Simulation summary

At the PET-OMat-S (machine-learned potential) level, Co3Ni2Si10 in R-3m, rhombohedral (uniaxially strained by -1% along [1-100]) shows a strain energy of 0.658 meV/atom and a σ (uniaxial, tension positive) of -1.682 GPa.
At the PBEsol level, KLaHf2O6 in Amm2, orthorhombic (pressure: 8 GPa, input structure: Cm (No. 8)) shows an a-axis lattice constant of 8.128 Å, a cell length b of 5.663 Å, a c-axis length of 5.664 Å, a mass per unit volume of 8.039 g/cm³, a mean nearest-neighbor separation of 2.163 Å and a smallest separation between any hafnium atom and another atom of 2.005 Å.
At the PBEsol level, Nb2MoRu3Si3 in Amm2 shows an E_form of -0.60 eV atom⁻¹.
At the PBEsol level, ZnSiO3 in Cm, monoclinic (remark: doubtful) shows a directional harmonic mean hole mass ⟨1/mh*⟩⁻¹ of 1.375 m₀.
At the PBE level, TiTa2Si6 in C222 shows an a-axis lattice constant of 4.770 Å, a cell length b of 8.292 Å, a c-axis length of 6.597 Å, a mass per unit volume of 7.360 g/cm³ and a mean nearest-neighbor separation of 2.572 Å.
At the LAK level, ThNi2Ge2 in I4/mmm, tetragonal (+1.5% isotropic strain within the (001) plane) shows a density of states within about 0.2 eV of the Fermi energy of 0.506 states/eV per atom.
At the PBE+D3(BJ) level, TaWSSe3 in P3m1, trigonal (+0.75% isotropic strain within the (0001) plane) shows a mean atomic volume of 20.2 Å^3/atom.
According to PBEsol, Sr2ZrHfO6 in I4/m, tetragonal has an E_form of -3.44 eV atom⁻¹.
At the LDA level, a two-dimensional (2D) nanosheet of Hf2Ti2S4TeSe3 (ε = +1.5% along the shortest lattice translation, zero transverse strain) (remark: doubtful) shows an ionization potential of 5.66 eV.
According to PET-OMAD-S (machine-learned potential), Sn2Ge5Te7 in C2/m, monoclinic (remark: without LO-TO splitting) has an ω_max(Γ) of 145 cm^-1.
At the PBE level, rutile GeO2 in P42/mnm (+3% biaxial strain in the (001) plane) (remark: doubtful) shows a static k value of 21.7. In experiments on unstrained GeO2 (P42/mnm), the static permittivity is 14.5 (single crystal, in the basal plane, infrared reflectance).
According to HSE06, MoSn2 in P6222, hexagonal (-1.6% isotropic strain within the (0001) plane) has a calculated minimum direct band gap of 0.894 eV.
At the PBE level, Ta2V3CN4 in P3m1, trigonal (+1.2% isotropic strain within the (10-10) plane) shows a calculated energy band gap of 0.00 eV.
At the PBE level, Ba3HfZr2O9 in Cmmm, orthorhombic (under biaxial strain of +3% in the (001) plane, other dimensions fixed) (remark: doubtful) shows a directional harmonic mean hole mass ⟨1/mh*⟩⁻¹ of 1.222 m₀.
At the EAM (force field) level, Fe3Co2Pd2 in R3m, rhombohedral (uniaxially strained by -1.2% along [0001]) shows a strain energy of 1.230 meV/atom and a σ (uniaxial, tension positive) of -2.583 GPa.
According to rev-vdW-DF2, ScGe2GaTe5 in P3m1, trigonal has a density of states within about 0.2 eV of the Fermi energy of 0.385 states/eV per atom.
According to PBE, PdNi6AgIn4 in Pmm2, orthorhombic has a distance from indium to the furthest atom in its first coordination sphere of 3.058 Å.
According to MACE-MPA-0 (machine-learned potential), In2GaAlSb4 in R3m, rhombohedral (remark: without LO-TO splitting) has an ω_max(Γ) of 291 cm^-1.
According to PBE, GaAl3N4 in Cm (-1% biaxial strain in the (001) plane) has a directional harmonic mean hole mass ⟨1/mh*⟩⁻¹ of 0.683 m₀.
According to PBE, GeSi3C3Sn in P3m1 (remark: doubtful: it includes the strain energy of another functional's geometry) has an E_form of 0.40 eV atom⁻¹.
According to GW (G0W0 from PBE), Li3As in P63/mmc, hexagonal has a calculated energy band gap of 1.30 eV.
At the PBEsol level, Pd2In3 in P-3m1, trigonal shows a density of states within about 0.2 eV of the Fermi energy of 0.310 states/eV per atom.
At the SevenNet-l3i5 (machine-learned potential) level, Ba2ScTaO6 in P4/mmm, tetragonal shows a GH of 87.93 GPa, an E_VRH of 218.3 GPa, an elastic stiffness constant C11 of 288.9 GPa, an elastic stiffness constant C12 of 86.75 GPa, an elastic stiffness constant C13 of 76.70 GPa and an elastic stiffness constant C33 of 220.1 GPa.
At the LDA level, In2ClI in Amm2 (-1.5% uniaxial strain along [010]) shows a mean atomic volume of 30.3 Å^3/atom.